Computed values

formula	symmetry	theory	volume per atom [Å³/atom]	lab value
Mg₃WN₄	Cm	hybrid DFT (HSE06)	12.9	-
BS	P-3c1	rev-vdW-DF2	14.2	-
Pt₄ZnGa₄Si₃	P4̄3m	DFT (r2SCAN)	16.7	-
FePdP	P6̄2m	DFT (r2SCAN)	12.8	-
CrTi₂O₆	Pmma	DFT (r2SCAN)	10.1	-
Fe₁₄AlSi	P4/mmm	DFT (r2SCAN)	11.7	-
rock-salt LaSb	-	r2SCAN+rVV10	34.8	volume = 33.93 Å³/atom (diffraction)
Ca₈Sb₄H₂IBr	I422	DFT (r2SCAN)	32.0	-
Li₉CuIn₄F₂₄	R3̄	HSE06+D3	11.2	-
Be₂SnSiAs₄	Pc	DFT (r2SCAN)	20.6	-
Ti₂Cd₂B₃	R3̄m	r2SCAN+rVV10	12.4	-
Be₅Sb₂Te₄	C222₁	r2SCAN+rVV10	23.9	-
K₂SiO₃	Cmce	DFT (r2SCAN)	15.7	K2SiO3 (P21/c): volume = 16.80 Å³/atom (diffraction)
LiSc₈(NH)(NH₂)₃F₂₀	P1	DFT (r2SCAN)	12.1	-
Zr₂IrAl₃	R3̄m	DFT (r2SCAN)	17.0	-
TiRu₃Ge₂	P3̄m1	DFT (r2SCAN)	13.7	-
Zr3Ti3W4Te3Se13S4	P3	DFT (r2SCAN)	24.7	-
Cs3Ca2F7	P4/mmm	r2SCAN+rVV10	19.8	-
Bi₁₇Se₄	R3̄m	r2SCAN+D4	33.9	-
Sr2NiPdB2N2	P-4m2	DFT (r2SCAN)	14.0	-
chalcopyrite MgSiP2	I-42d	DFT (r2SCAN)	20.9	volume = 20.65 Å³/atom (diffraction)
Hf₃Au₄Sn₄	I4̄2m	DFT (r2SCAN)	24.0	-
(CH₄)(S₈)	Imm2	r2SCAN+rVV10	20.5	-
CdSn₄Te	P3̄m1	DFT-PBEsol	34.9	-
CaHf2N3	P-3m1	r2SCAN+rVV10	12.3	-
BaZr₄N₆	P2₁/m	DFT (r2SCAN)	15.6	-
KTiW3Si8N16	P-6m2	DFT (r2SCAN)	12.1	-
Be₃AlN₃	P6₃/mmc	DFT (r2SCAN)	7.2	-
LiCo₄P₁₂	Im3̄	DFT (r2SCAN)	13.5	-
MoSi2-type FeAl2	I4/mmm	DFT (r2SCAN)	12.7	-
KMg₂InO₄	P2/m	r2SCAN+rVV10	11.7	-
RbTaW₂Se₆	P6̄2m	r2SCAN+rVV10	26.0	-